CsYCdCl₆ (#149) by DFT-HSE06 → calculated energy band gap 5.57 eV
Nb₄TiC₅ (#166) by DFT-HSE06 → V/N 10.8 Å^3/atom
PbMgS₂ (#156), P = 8 GPa by DFT-r2SCAN → CBM effective mass 0.51 m0
Lu₂MoO₆ (#121) by DFT-PBEsol → calculated lowest direct bandgap 3.516 eV
SrZnO₂ (#63) by DFT-PBEsol → ΔE_f -2.15 eV/atom
C6H6N2O2 (Pna21) by DSH → calculated lowest direct bandgap 5.526 eV
C₅FeO₅ (#15), P = 3 GPa by HSE06+D3 → calculated lowest direct bandgap 4.790 eV
PbSn₂HgS₄ (#65) by DFT-HSE06 → calculated energy band gap 0.00 eV
Fe₆C₃N₂ (#166) by AM05 → near-Fermi-level density of states (DOS, window half-width ≈ 0.4 eV) 0.892 states/eV per atom
Cs₂PoI₆ (#225) by N12 → ΔE_f -0.87 eV/atom
Cs3RbSn4Bi4 (Cm), -4.5% uniaxial strain along [001], other dimensions held by DFT-r2SCAN → average distance from each atom to its closest neighbor 3.239 Å, shortest center-to-vertex distance in the Rb coordination polyhedron 3.761 Å, longest Rb bond length in the first coordination shell 3.804 Å
Hg₂Be₃Se₃Te₂ (#8) by DFT-r2SCAN → harmonic average of the effective mass of holes over crystal directions 0.401 m0
Tl₂Te (#164), (0001)-plane biaxial strain: +4.5% by DFT-HSE06 → calculated energy band gap 0.62 eV
ZrNiPdSi₂ (#119) by SevenNet-0 (machine-learned potential) → B_0 177 GPa
Li₉BiSb₂ (#71), (001)-plane biaxial strain: -0.75% by DFT (LDA) (remark: doubtful) → CBM effective mass 0.37 m0
MgSn₄S₅ (#87) by DFT-PBEsol → lowest zone-centre optic mode frequency (negative when imaginary) -33.54 cm⁻¹
Ir₃TiAl₄ (#10) by DFT (LDA) (remark: doubtful: it includes the strain energy of another functional's geometry) → ΔE_f -0.72 eV/atom
B11 TiAg by EAM (force field) → V/N 17.7 Å^3/atom [lab value: TiAg (P4/mmm): volume 17.17 Å³/atom (diffraction)]
Hf₂ZrW₃N₆ (#189) by MS-B86bl → ΔE_f -0.74 eV/atom
TlGaSTe (P3m1) by DFT (LDA) → near-Fermi-level density of states (DOS, window half-width ≈ 0.2 eV) 0.111 states/eV per atom
LaW2SiGeC (P4mm), on the lattice of LaCr2SiGeC by DFT-r2SCAN → average distance from each atom to its closest neighbor 2.271 Å, mean distance between the tungsten site and the 2 closest atoms 2.034 Å
SrCaNI (P-3m1) by PET-OMat-S (machine-learned potential) → ΔE_f -1.20 eV/atom
ZrCoGe₂ (#129) by SevenNet-0 (machine-learned potential) (remark: without LO-TO splitting) → highest phonon wavenumber at q = 0 (without LO–TO splitting) 234 cm⁻¹
Al5P2AsSb2 (Cm) by PET-OMAD-S (machine-learned potential) → B_0 65 GPa